DFT results

optB88-vdW gives CoSn2 [Fm-3m] (+1% biaxial strain in the (001) plane) an average volume per atom of 21.2 Å³/atom. In the lab, unstrained CoSn2 (I4/mcm) shows a volume of 18.42 Å³/atom (diffraction).
GGA-PBEsol predicts that Ti3Ni2Au3 [#189] has a bulk modulus B0 of 172 GPa.